DFT results

Within MACE-MPA-0+D3(BJ) (machine-learned potential), BiInTa2Se8 (P2) (P = 1.5 GPa) is found to have a cell volume per atom of 24 Å³/atom.
Within PBEsol, GeSi3 (Pmn21) (+3% biaxial strain in the (010) plane, other dimensions held) is found to have an energy relative to the unstrained structure of 23.54 meV atom⁻¹ and a mean in-plane normal stress in the tension-positive convention of 5.777 GPa.
Within PBE, rubidium fluoride (F-43m) is found to have a cell volume per atom of 31 Å³/atom. Experimentally, RbF (Fm-3m) has a volume of 22.43 Å³/atom (diffraction).
Within PBE, Na3AgO3 (P4_2/mnm) (using the Na3CuO3 cell parameters) is found to have a calculated minimum direct band gap of 1.632 eV.
Within LAK, W2CrO9 (P4/mmm) is found to have a total magnetic moment per atom of 0.0 μB/atom.
Within PBE, TiGeO4 (P-4m2) is found to have an E_form of -2.1 eV/atom.
MgCd3Zn4O8 (Pm) (+1.5% uniaxial strain along [001]) was studied in PBEsol (remark: doubtful: the gap is so narrow that the bands may be inverted), where its hole effective mass (harmonic mean over directions) equals 0.265 m₀.
Within PBE, Ca2WN2 (C2/m) (biaxially strained by +1.5% in the (100) plane) is found to have a unit cell dimension a of 11.05 Å, a cell length b of 5.246 Å, a cell parameter along the c axis of 6.710 Å, a D_calc of 5.630 g/cm^3, an average nearest-neighbor distance of 2.129 Å and a shortest Ca–neighbor distance in the first coordination shell of 2.396 Å.
Within PET-OMat-S (machine-learned potential), Ta4VN5 (P-6m2) is found to have a compression modulus of 331 GPa.
WGeSi (Ibam) (ε_[010] = +1.2%, uniaxial) was studied in PBEsol, where its cell volume per atom equals 14 Å³/atom.
Within r2SCAN, rhombohedral perovskite lanthanum aluminate (biaxially strained by +1% in the (0001) plane) is found to have an energy relative to the unstrained structure of 2.876 meV atom⁻¹ and a mean in-plane normal stress in the tension-positive convention of 4.514 GPa.
TiSi2O6 (C222) (biaxially strained by -2.25% in the (100) plane) was studied in rigid-ion Morse (force field), where its energy relative to the unstrained structure equals 8.428 meV atom⁻¹ and its mean in-plane normal stress in the tension-positive convention equals -3.847 GPa.